Calculations on NiAs-type niobium monosulfide (No. 194) (under 2.5 GPa pressure) with HSE06 yield a near-Fermi-level density of states (DOS, window half-width ≈ 0.2 eV) of 0.527 states/eV per atom and an average band velocity magnitude at E_F of 6.724 10⁵ m/s.
With HSE06+BSE, we obtain for BaSiO3 (P212121) (+1.2% biaxial strain in the (001) plane) a R at 589 nm of 7.733 % and a refractive index n (λ = 589 nm) of 1.770. When unstrained BaSiO3 (P212121) is measured, the refractive index is 1.67.
Calculations on TaTi3C2Si2 (Pmm2) (at 9 GPa) with OFR2 (remark: doubtful: the average over energy may be far from the value at the Fermi level itself, and can even change the other way) yield a near-Fermi-level density of states (DOS, window half-width ≈ 0.2 eV) of 0.504 states/eV per atom.
With HSE06, we obtain for Cu2GeSSe2 (No. 36) a theoretical band gap E_g of 1.0 eV.
With MACE-MPA-0 (machine-learned potential), we obtain for niobium monoselenide (No. 187) a ΔE_f of -0.7 eV atom⁻¹.
Calculations on AgCu (No. 51) with MACE-MPA-0 (machine-learned potential) yield a bulk modulus K of 103 GPa.
Calculations on Pd3LaB (No. 221) with r²SCAN yield a cell volume per atom of 17 Å³/atom. When it is measured, the volume is 15.13 Å³/atom (diffraction).
With HSE06, we obtain for orthorhombic barium indate (+1% equibiaxial strain in (001)) a theoretical band gap E_g of 2.1 eV. In the lab, Ba2In2O5 (Ima2) shows an optical gap of 2.94 eV (at an unstated temperature, by diffuse reflectance spectroscopy, on a polycrystal).
With PBEsol, we obtain for Sn3Se4 (No. 12) ((001) biaxial strain, ε_∥ = -3%, ε_⊥ = 0) a theoretical band gap E_g of 0.0 eV.
With MACE-MPA-0+D3(BJ) (machine-learned potential), we obtain for MgCd3S3Se (No. 38) (remark: without LO-TO splitting) an ω_max(Γ) of 308 cm^-1.
With PET-OMat-S+D3(BJ) (machine-learned potential), we obtain for rutile-type ZrO2 (P42/mnm) a cell volume per atom of 13 Å³/atom. In experiments on ZrO2 (P21/c), the volume is 11.88 Å³/atom (diffraction).
With r²SCAN, we obtain for V2FeIr9 (P4/mmm) (remark: not the ground state) an isotropic aggregate V_S of 3.329 km/s and a θ_D from elastic constants of 457.8 K.
With BEEF-vdW, we obtain for CuMg4O5 (No. 87) a total magnetic moment per atom of 0.1 μB/atom.
Calculations on In5Cu (No. 123) (-4.5% equibiaxial strain in (100)) with HSE06 yield a theoretical band gap E_g of 0.0 eV.
With r²SCAN, we obtain for NiCoCaGe2 (No. 119) (-3% equibiaxial strain in (001)) a near-Fermi-level density of states (DOS, window half-width ≈ 0.2 eV) of 0.447 states/eV per atom, a spin polarization near E_F of 23.81 % and a maximum site-projected spin moment of 0.908 μB.
Calculations on C7H12Cl6N6O6 (No. 5) with HSE06+D3(BJ) yield a theoretical direct band gap of 5.649 eV.